Calculated properties

r²SCAN run on Li1 Nb1 Ni1 O4 (space group #95) finished: net magnetization = 0.29 Bohr magnetons per atom
PBEsol run on O3 Y2 (space group #56) finished: average volume per atom = 14.4 Å3/atom; vs lab value: O3 Y2 (Ia-3): volume = 14.91 Å³/atom (diffraction)
PBEsol run on Nb1 O4 Sc1 (space group #115), same cell size and shape as YNbO4 (remark: doubtful) finished: harmonic average of the effective mass of holes over crystal directions = 1.779 mₑ
WC run on Ge1 Si7 (space group #156) finished: average volume per atom = 20.6 Å3/atom
PBEsol run on Ge1 Pb1 Si1 (space group #156), same cell size and shape as SnGeSi finished: average nearest-neighbour interatomic distance = 2.470 Å, mean bond length between the Pb site and its 4 nearest neighbours = 2.639 Å
GW (G0W0@PBE) run on Al2 O6 Sc1 Y1 (space group #121) finished: calculated direct gap Eg,dir = 5.099 eV
PBE run on Co1 Cu1 Ta1 (space group #63), sheared by +4.5% between the [001] and [010] axes finished: net magnetization = 0.20 Bohr magnetons per atom
PBE run on t-LaVO4, +1% equibiaxial strain in (100) finished: unit-cell parameter c = 6.631 Å, mass density = 4.465 g/cc, average nearest-neighbour interatomic distance = 1.855 Å, distance from vanadium to the closest atom in its first coordination shell = 1.729 Å, maximum distance from V to its first-shell neighbors = 1.733 Å, εzz (z normal to the (100) plane) = -0.597 %; vs lab value: unstrained LaVO4 (I41/amd): a = 7.458, c = 6.542 Å (X-ray diffraction)
PBE run on C2 Mo1 Ta1 (space group #166), at 9 GPa finished: a-axis length = 3.108 Å, unit-cell parameter c = 15.14 Å, mass density = 11.83 g/cc, average nearest-neighbour interatomic distance = 2.193 Å
r2SCAN+rVV10 run on B5 Ga1 N4 P2 (space group #156) finished: near-Fermi-level density of states (DOS, window half-width ≈ 0.4 eV) = 0.054 states/eV per atom
LDA run on As1 Te1 (space group #225), (111)-plane biaxial strain: +1%, cell clamped out of plane finished: calculated band gap Eg = 0.00 eV
PW91 run on Al1 As1 P1 Y1 (space group #25) finished: average volume per atom = 27.1 Å3/atom
PBE+D3(BJ) run on Br2 Ni1 (space group #166), +2.4% equibiaxial strain in (0001) (remark: without LO-TO splitting) finished: maximum zone-center phonon frequency (no LO-TO splitting) = 196 1/cm
rSCAN run on In1 Si1 (space group #119) finished: average volume per atom = 21.2 Å3/atom
LDA run on Nb1 Re1 S8 W2 (space group #25), +1.6% uniaxial deformation along [001] finished: calculated band gap Eg = 0.59 eV
rigid-ion Morse (force field) run on ilmenite-type MnSnO3 (space group #148), -3% equibiaxial strain in (0001) finished: energy relative to the unstrained structure = 21.82 meV/atom, average in-plane stress (tensile positive) = -9.857 GPa
rev-vdW-DF2 run on Ga8 Pb3 (space group #71) (remark: doubtful: it includes the strain energy of another functional's geometry) finished: formation energy from the elements = 0.05 eV/atom
PET-OMAD-S (machine-learned potential) run on N3 Sc2 V1 (space group #164) finished: average volume per atom = 10.0 Å3/atom
PBE run on Mo1 Nb1 Ru4 Ti2 (space group #47), -3.6% equibiaxial strain in (100) finished: maximum distance from Nb to its first-shell neighbors = 3.162 Å, εzz (z normal to the (100) plane) = 4.044 %
MACE-MPA-0 (machine-learned potential) run on B4 Co1 Fe1 Mo4 (space group #83), -2% equibiaxial strain in (110) finished: average volume per atom = 10.1 Å3/atom
r²SCAN run on β-Ti3Au (space group Pm-3n), +1.6% biaxial strain in the (001) plane finished: near-Fermi-level density of states (DOS, window half-width ≈ 0.2 eV) = 0.938 states/eV per atom, energy relative to the unstrained structure = 6.452 meV/atom, average in-plane stress (tensile positive) = 4.346 GPa
PBE+U run on Ni2ZrO4 (space group C2/c) finished: a-axis length = 10.61 Å, unit-cell edge length b = 6.147 Å, unit-cell parameter c = 10.88 Å, cell angle beta (conventional cell) = 110.5 deg
PBE+D3(BJ) run on S1 Se1 W1 (space group #160), at 1 GPa finished: ΔV/V0 = -1.804 %
HSE03 run on Al2 Hf1 Mg1 O6 (space group #164) finished: calculated band gap Eg = 3.52 eV